DFT results

| crystal | space group | case | functional | result | experimental value |
|---|---|---|---|---|---|
| monoclinic hafnia | - | biaxial ε_∥ = -1%, (001) plane | PET-OMat-S (machine-learned potential) | volume 11.5 Å³ per atom | unstrained HfO2 (P21/c): volume 11.53 Å³/atom (diffraction) |
| Li-Ag-Al compound Li₂AgAl | F4̄3m, #216 | using the Li₂AgSn cell parameters | GGA-PBEsol | lowest optical phonon at the zone centre (negative if imaginary) 138.1 cm⁻¹ | - |
| FeCo2 | C2/m | -0.75% uniaxial strain along [001] | SevenNet-0 (machine-learned potential) | volume 11.1 Å³ per atom | - |
| PbSiGe₂ | Pmm2, #25 | using the SnSiGe₂ cell parameters | MACE-MPA-0 (machine-learned potential) | shear modulus (Hill average) 20.59 GPa; Young's modulus (Hill average) 56.42 GPa; Poisson's ratio (Hill average) 0.370; longitudinal speed of sound in a polycrystal 3.989 km/s; transverse speed of sound in a polycrystal 1.812 km/s; elastic Debye temperature 207.4 K | - |
| rock-salt magnesia | - | - | revPBE+D3(BJ) | hole mass (harmonic mean over directions) 0.884 m_e; shear modulus (Hill average) 134.1 GPa; Young's modulus (Hill average) 314.6 GPa; elastic constant C11 316.4 GPa; elastic constant C12 82.13 GPa | shear modulus 129.4 GPa (periclase), Young's modulus 332 GPa (polycrystal), C11 297.1 GPa (single crystal, 298 K, adiabatic), C12 92 GPa (single crystal) |
| Mg₃HgO₄ (magnesium mercury oxide) | Cmmm, #65 | - | PBE+D3(BJ) | bulk modulus 145 GPa | - |
| ZrSiO4 | P321 | - | SevenNet-0 (machine-learned potential) | volume 20.7 Å³ per atom | ZrSiO4 (I41/amd): volume 10.95 Å³/atom (diffraction) |
| Ge₂Sb₂STe₄ | Cm, #8 | - | r²SCAN | calculated band gap 0.00 eV | - |